Simulation summary

[LAK] TiO2 (space group P6222), (10-11) surface, 3.9 Å film: ionization energy = 7.85 eV; vs lab value: TiO2 (anatase, I41/amd): ionisation energy 7.3 eV (valence band maximum relative to vacuum)
[r2SCAN+rVV10] As4 I3 P3 (space group Cm), free-standing 2D crystal, number of layers: 4: calculated E_g = 0.00 eV
[r2SCAN+D3(BJ)] W2S3Se (space group Pmm2): a-axis lattice constant = 3.201 Å, unit cell dimension b = 12.60 Å, lattice constant c = 5.540 Å
[PBEsol] Ga2Al3P2As3 (space group Cm), (010) surface, 5.9 Å film: mean nearest-neighbour distance = 2.377 Å, separation of the film's two opposite outermost atomic planes = 4.476 Å, shortest interatomic distance d_min = 2.325 Å
[PBE] Ca1 Cu1 F4 (space group I4/mcm): largest local spin magnetic moment μ_spin = 0.704 Bohr magnetons
[optB88-vdW] Mg1 Pb3 (space group P-6m2), (11-20)-oriented surface, film 5.3 angstroms in thickness: electron work function = 3.81 eV
[PBE] B1 In1 P1 Sb1 (space group P3m1), (11-20)-oriented surface, film 3.9 angstroms in thickness: mean nearest-neighbour distance = 2.125 Å, separation of the film's two opposite outermost atomic planes = 2.512 Å, shortest interatomic distance d_min = 1.873 Å
[PBE+D3(BJ)] wurtzite CdS: volume per atom = 25.6 Å^3/atom; vs lab value: volume 25.12 Å³/atom (diffraction)
[PBEsol] ScInN2 (space group Pmm2): static k value = 45.5
[PBEsol] Pd4 S3 Se5 (space group R3) (remark: doubtful: it includes the strain energy of another functional's geometry): energy relative to the composition-weighted average of PdSe2 and PdS2 in their Pa-3 forms = 33.08 meV/atom
[PBE] TaRu2Al (space group P4/mmm), (110) surface, 8.8 Å film: electron work function = 4.65 eV
[LDA] Br3 Cl3 Ti1 Zr1 (space group P31m), Vac_Br[0], 24-atom simulation cell, with respect to the elemental phases (remark: doubtful: it includes the strain energy of another functional's geometry): formation energy = 3.86 eV
[PW91] InGaS3 (space group R3c) (remark: doubtful: the gap is so narrow that the bands may be crossed or inverted): calculated E_g = 0.13 eV; vs lab value: InGaS3 (P61): band gap 2.73 eV (imaging spectroscopic ellipsometry)
[PBE] Al1 As1 In1 Sb1 (space group R3m), (11-20)-oriented surface, film 6.5 angstroms in thickness: electron affinity = 4.69 eV
[PBE+D3(BJ)] Hf1 Pt2 Se6 (space group P-3m1), O_i[0], supercell size: 36 atoms: greatest distance moved by any host atom = 1.049 Å
[PBEsol] Be2 Cd1 O4 Zn1 (space group Pm), Vac_Be[0] (site 1 of 2), supercell size: 32 atoms: average outward relaxation of the first-neighbor shell around the defect = 0.192 Å, greatest distance moved by any host atom = 0.329 Å
[PBEsol] Ge1 Mg1 O3 (space group C2/m): static k value = 8.6; vs lab value: Ge1 Mg1 O3 (Pbca): static permittivity 6.8 (polycrystal, microwave dielectric measurement)
[LAK] SnSiO4 (space group Pc): conduction-band effective mass = 0.53 m0
[HSEsol] CdZn3S4 (space group P3m1), In substituting for Cd, 1 in 4 (remark: doubtful): net spin magnetic moment per cell = 0.500 Bohr magnetons, largest local spin magnetic moment μ_spin = 0.100 Bohr magnetons
[PBEsol] Co1 Ni3 Si8 (space group Pmmm), Co_Si[0] (next to 4 Ni), supercell size: 24 atoms: average outward relaxation of the first-neighbor shell around the defect = 0.147 Å, greatest distance moved by any host atom = 0.235 Å
[PBEsol] Ge2 Ta1, slab cut parallel to the (0001) plane, ca. 9 Å thick, outermost tantalum exchanged for vanadium: electron work function = 4.49 eV
[LDA] Al1 In1 S3 (space group R3c): calculated largest energy gap near the Fermi level = 1.222 eV, calculated energy gap between occupied and unoccupied states = 1.222 eV
[PBEsol] Ti2Si3C5 (space group R3m): calculated largest energy gap near the Fermi level = 1.147 eV, calculated energy gap between occupied and unoccupied states = 1.147 eV
[PBE+D3(BJ)] O2 Si1 (space group Fddd), Vac_Si[0], supercell size: 36 atoms: calculated largest energy gap near the Fermi level = 3.761 eV, calculated energy gap between occupied and unoccupied states = 0.523 eV; vs lab value: undoped O2 Si1 (phase not stated): band gap 9.0 eV (indirect)